Compound  Space group  System  Theory  Remark  Result  lab value
Fe2Ni3  No. 139  -  PET-OMat-S (machine-learned potential)  -  lowest q = 0 optical phonon frequency ν_opt (minus sign if imaginary) 154.8 cm^-1  -
ErZrC2  No. 166  -  SevenNet-0 (machine-learned potential)  -  G_Hill 107.7 GPa; Young's modulus (Voigt–Reuss–Hill average) 270.2 GPa; elastic constant C11 325.0 GPa; elastic constant C12 105.2 GPa; elastic constant C13 118.8 GPa; elastic constant C33 315.7 GPa  -
MgZnSi2O6  No. 8  -  DFT (PBEsol)  -  E_f -2.57 eV per atom  -
TaNbAsP  No. 44  -  DFT (PBE)  doubtful  avg. Fermi velocity vF 3.232 10⁵ m/s  -
In5GaAs5Sb  No. 156  -  DFT (PBE)  -  E_f -0.20 eV per atom  -
In2PSb  No. 160  -  DFT (PBEsol)  -  D(E) averaged from about 0.2 eV below to about 0.2 eV above EF 0.055 states/eV per atom  -
CuZnO2  P-4m2  -  revTPSS  doubtful: it includes the strain energy of another functional's geometry  E_f -0.77 eV per atom  -
K4NaCrO4  No. 59  -  PBE+U  -  cell parameter a 7.899 angstrom; lattice constant b 8.271 angstrom; unit-cell parameter c 6.066 angstrom  -
GeSe  -  two-dimensional crystal  DFT (PBE)  -  ionization potential 4.54 eV  -
Ba2ZrTiO6  Fm-3m  at 5 GPa  DFT (PBE)  -  cell parameter a 8.179 angstrom; D_calc 6.189 g/cm^3; mean NN distance 2.179 angstrom; distance from titanium to the closest atom in its first coordination shell 1.987 angstrom; d_max from Ti to its first coordination shell 1.987 angstrom; relative volume variation -2.957 %  -
Ba2FeAlO5  No. 74  -  PBE+U  -  cell volume per atom 14.6 Å^3/atom  -
Zr2CN  No. 166  under biaxial strain of +1.5% in the (0001) plane  DFT (PBEsol)  -  cell parameter a 3.312 angstrom; unit-cell parameter c 15.85 angstrom; D_calc 6.896 g/cm^3; mean NN distance 2.322 angstrom; distance from carbon to the closest atom in its first coordination shell 2.320 angstrom; d_max from C to its first coordination shell 2.320 angstrom  -
TiAlCo6  No. 123  -  MACE-MPA-0 (machine-learned potential)  -  lowest q = 0 optical phonon frequency ν_opt (minus sign if imaginary) 133.7 cm^-1  -
GeSiN2O  Cm  +2% biaxial strain in the (001) plane, other dimensions held  DFT (PBE)  -  calculated direct gap Eg,dir 3.368 eV  -
Hf2SnO6  No. 164  -  DFT (PBEsol)  -  E_f -2.84 eV per atom  -
TiO2  No. 152  -  Buckingham (force field)  -  cell volume per atom 21.4 Å^3/atom  TiO2 (P42/mnm): volume 10.40 Å³/atom (diffraction)